{"compound": "ScInTe3", "space_group": "R3m", "system": "temperature: 300", "method": "self-consistent phonons (a learned potential corrected by r2SCAN+rVV10, on DFT's structure as the potential relaxed it when warm)", "SCPH lowest static phonon frequency of the superlattice at 300 K with an interatomic potential corrected to the r2SCAN level [cm-1]": 19, "SCPH static frequency of the lowest cell-doubling phonon at 300 K with an r2SCAN-corrected MLIP [cm-1]": 19, "static-limit frequency of the softest q = 0 optical phonon at 300 K from SCPH with a machine-learned force field corrected to r²SCAN [cm-1]": 28, "static frequency of the lowest zone-center optical phonon, if polar, at 300 K (SCPH, r2SCAN-corrected potential) [cm-1]": 28, "lattice anharmonicity σ at 300 K calculated by SCPH with an r2SCAN+rVV10-corrected machine-learning force field": 0.243, "SCPH volume V at T = 300 K with an interatomic potential corrected to the r2SCAN level [Å3/atom]": 33.30}
{"compound": "ScNiSi (scandium nickel silicide)", "space_group": "Pnma", "system": "temperature: 300", "lab value": "volume 14.81 Å³/atom (diffraction)", "method": "self-consistent phonons (a learned potential corrected by r2SCAN, on DFT's structure as the potential relaxed it when warm)", "SCPH lowest static phonon frequency of the superlattice at 300 K with an interatomic potential corrected to the r2SCAN level [cm-1]": 79, "SCPH static frequency of the lowest cell-doubling phonon at 300 K with an r2SCAN-corrected MLIP [cm-1]": 79, "static-limit frequency of the softest q = 0 optical phonon at 300 K from SCPH with a machine-learned force field corrected to r²SCAN [cm-1]": 98, "anharmonicity measure σ including zero-point motion at 300 K from SCPH with an r2SCAN-corrected potential": 0.19, "SCPH volume V at T = 300 K with an interatomic potential corrected to the r2SCAN level [Å3/atom]": 14.88, "vibrational free energy at 300 K from SCPH with an r2SCAN-corrected potential [meV per atom]": 6.4}
{"compound": "ZrB", "space_group": "R-3m", "system": "temperature: 300", "method": "self-consistent phonons (a learned potential corrected by r2SCAN+D4, on DFT's structure as the potential relaxed it when warm)", "SCPH lowest static phonon frequency of the superlattice at 300 K with an interatomic potential corrected to the r2SCAN level [cm-1]": 45, "SCPH static frequency of the lowest cell-doubling phonon at 300 K with an r2SCAN-corrected MLIP [cm-1]": 45, "static-limit frequency of the softest q = 0 optical phonon at 300 K from SCPH with a machine-learned force field corrected to r²SCAN [cm-1]": 173, "anharmonicity measure σ including zero-point motion at 300 K from SCPH with an r2SCAN-corrected potential": 0.15, "SCPH volume V at T = 300 K with an interatomic potential corrected to the r2SCAN level [Å3/atom]": 13.94, "vibrational free energy at 300 K from SCPH with an r2SCAN-corrected potential [meV per atom]": 49.6}
{"compound": "AsTe", "space_group": "Fm-3m", "system": "temperature: 300", "method": "self-consistent phonons (a learned potential corrected by r2SCAN+rVV10, on DFT's structure as the potential relaxed it when warm)", "SCPH lowest static phonon frequency of the superlattice at 300 K with an interatomic potential corrected to the r2SCAN level [cm-1]": -24, "SCPH static frequency of the lowest cell-doubling phonon at 300 K with an r2SCAN-corrected MLIP [cm-1]": 21, "static-limit frequency of the softest q = 0 optical phonon at 300 K from SCPH with a machine-learned force field corrected to r²SCAN [cm-1]": 122, "anharmonicity measure σ including zero-point motion at 300 K from SCPH with an r2SCAN-corrected potential": 0.57, "σ^A (300 K, SCPH, r2SCAN-corrected MLIP, no zero-point motion)": 0.57}